[r²SCAN+SOC] B2 AuTi, at p = 5 GPa: computed energy gap = 0.00 eV
[HSE06] Hf₂CaBa₃Se₈ [P3̄m1]: computed energy gap = 2.59 eV
[r²SCAN] AlNi₂Li [P4/mmm], in the MgNi₂Al lattice: computed energy gap = 0.00 eV
[WC] HfTi₂CrN₄ [Cmmm]: computed energy gap = 0.00 eV
[LDA] Ba2ZnHgO4 [P2/m]: computed energy gap = 2.35 eV
[TASK] Cu2PbGeS2Se2 [C2], on the lattice of Cu2CdGeS2Se2: computed energy gap = 1.45 eV
[LDA] PbTiAs2O8 [C2/m]: computed energy gap = 2.40 eV
[HSE06] InPt₂Ca₂ [C2/c]: computed energy gap = 0.00 eV
[CAM-B3LYP] Cd2HgS2Te [Cm]: computed energy gap = 3.46 eV
[mBJ] CdZnSe₄ [P2₁/c], [001], [010] shear strain component = +6.75%: computed energy gap = 1.46 eV
[r²SCAN] CuAu₂ [Cmmm]: computed energy gap = 0.00 eV
[LDA+U] InCuSr₂O₃S [P4/nmm]: computed energy gap = 0.90 eV; vs expt.: band gap = 2.29 eV (powder, diffuse reflectance)
[HSE06] Cu₆Co₃TiZr₂ [Fmmm], (001) in-plane biaxial strain of +1.6%: computed energy gap = 0.00 eV
[HSE06] Mn₂CaO₅ [Pmmn], [001] axis strained uniaxially by +2%: computed energy gap = 1.86 eV
[GW (G0W0@HSE06)] Al6NP4As [P3m1]: computed energy gap = 1.50 eV
[mBJ] Sr2TiSnO6 [Fm-3m]: computed energy gap = 4.05 eV
[HSE06+D3] C₁₂H₈AuN₅O₃ [C2]: computed energy gap = 2.75 eV
[rVV10] molybdenum(IV) selenide [C2/m], in the MoTe₂ lattice: computed energy gap = 0.00 eV; vs expt.: unstrained MoSe2 (P63/mmc): band gap = 1.11 eV
[DD-RSH-CAM] C₈H₉NSe [P1̄], at p = 1.5 GPa: computed energy gap = 3.66 eV
[evGW@r²SCAN] C7H8N4S [P21]: computed energy gap = 5.53 eV
[HSE06+D3(BJ)] AsP₃ [R3m], (0001) in-plane biaxial strain of -2.25%: computed energy gap = 0.47 eV
[r²SCANh] C₁₄H₆Br₂O₂ [P1̄], at p = 2 GPa: computed energy gap = 1.85 eV
[HSE06+D3(BJ)] NbHf₂Se₆ [C2/m], in the Hf₂VSe₆ lattice: computed energy gap = 0.00 eV
[HSE06] NiVAs [Pnma], [100] axis strained uniaxially by +3%: computed energy gap = 0.00 eV
[HSE06] lead orthostannate [I4/mmm], at p = 3 GPa: computed energy gap = 3.06 eV
[HSE06] In₂PAs [P3̄m1], P3̄m1 site ordering, fraction of unlike pairs = 25%: computed energy gap = 0.00 eV
[HSE06] Ga₂In₄P₅As [P3m1]: computed energy gap = 0.93 eV
[r²SCAN] CoLiSi₂O₆ [R3]: computed energy gap = 2.62 eV
[GAM] Hg3AsCl3 [Pm] (remark: doubtful: the gap is so narrow that the bands may be crossed or inverted): computed energy gap = 0.08 eV
[PBEsol] PtBaSi₃ [I4mm], (001) in-plane biaxial strain of -4.5%: computed energy gap = 0.00 eV; vs expt.: unstrained PtBaSi3 (BaNiSn3 type, I4mm): band gap = 0 eV (a metal, no gap)
[HSE06] dinickel nitride [P4₂/mnm]: computed energy gap = 0.00 eV
[r²SCAN] InGeSb [Cm], in the InSnSb lattice: computed energy gap = 0.00 eV